DFT results

γ-titanium monoaluminide (P4/mmm, #123) was studied in OFR2, where its elastic stiffness c33 equals 187 GPa, its elastic stiffness c44 equals 123 GPa and its elastic stiffness c66 equals 48.2 GPa.
IrAs3 (Im-3) was studied in optB86b-vdW, where its elastic stiffness c33 equals 262 GPa, its elastic stiffness c44 equals 81.2 GPa and its elastic stiffness c66 equals 81.2 GPa.
smithsonite (zinc(II) carbonate) (R-3c, #167) was studied in HSE06+D3, where its elastic stiffness c33 equals 165 GPa, its elastic stiffness c44 equals 46.9 GPa and its elastic stiffness c66 equals 76.2 GPa.
Ru₄LaP₁₂ (Im-3, #204) was studied in r2SCAN meta-GGA, where its elastic stiffness c33 equals 316 GPa, its elastic stiffness c44 equals 113 GPa and its elastic stiffness c66 equals 113 GPa.
Within rVV10, caesium silver bismuth bromide (Fm-3m, #225) is found to have an elastic stiffness c33 of 46.3 GPa, an elastic stiffness c44 of 6.8 GPa and an elastic stiffness c66 of 6.8 GPa. In experiments on Cs2AgBiBr6 (Fm-3m), the C44 is 8.56 GPa (single crystal, inelastic X-ray scattering).
NH4Cl (P-43m) was studied in AM05, where its elastic stiffness c33 equals 43.5 GPa, its elastic stiffness c44 equals 10.7 GPa and its elastic stiffness c66 equals 10.7 GPa.
Within LAK, Nb₂CAs MAX phase is found to have an elastic stiffness c33 of 357 GPa, an elastic stiffness c44 of 163 GPa and an elastic stiffness c66 of 113 GPa.
rock-salt ytterbium(III) phosphide was studied in DFT (PBEsol), where its elastic stiffness c33 equals 191 GPa, its elastic stiffness c44 equals 26.2 GPa and its elastic stiffness c66 equals 26.2 GPa. Experimentally, it has a C44 of 62 GPa (NaCl structure, single crystal, Brillouin scattering).
manganomanganic oxide (I4₁/amd, #141) was studied in optB88-vdW, where its elastic stiffness c33 equals 146 GPa, its elastic stiffness c44 equals 43.7 GPa and its elastic stiffness c66 equals 25.7 GPa.
Within DFT (PBE), LaRu4Sb12 (Im-3) is found to have an elastic stiffness c33 of 188 GPa, an elastic stiffness c44 of 39.1 GPa and an elastic stiffness c66 of 39.1 GPa.
θ-copper dialuminide (I4/mcm, #140) was studied in r2SCAN meta-GGA, where its elastic stiffness c33 equals 219 GPa, its elastic stiffness c44 equals 27.1 GPa and its elastic stiffness c66 equals 49.9 GPa.
B2 ruthenium monoaluminide (Pm-3m, #221) was studied in optB88-vdW, where its elastic stiffness c33 equals 317 GPa, its elastic stiffness c44 equals 116 GPa and its elastic stiffness c66 equals 116 GPa.
tungsten tetraboride (P6₃/mmc, #194) was studied in MS2, where its elastic stiffness c33 equals 1029 GPa, its elastic stiffness c44 equals 74.0 GPa and its elastic stiffness c66 equals 219 GPa.
TiOCl (Pmmn) was studied in PBE+D3, where its elastic stiffness c33 equals 30.3 GPa, its elastic stiffness c44 equals 16.4 GPa and its elastic stiffness c66 equals 45.4 GPa.
Within RPBE, Be4Si2O7(OH)2 (Cmc21) is found to have an elastic stiffness c33 of 217 GPa, an elastic stiffness c44 of 83.6 GPa and an elastic stiffness c66 of 59.9 GPa.
rock-salt europium monotelluride was studied in revPBE, where its elastic stiffness c33 equals 77.0 GPa, its elastic stiffness c44 equals 15.2 GPa and its elastic stiffness c66 equals 15.2 GPa. As measured, it has a C44 of 16.3 GPa (77.6 K).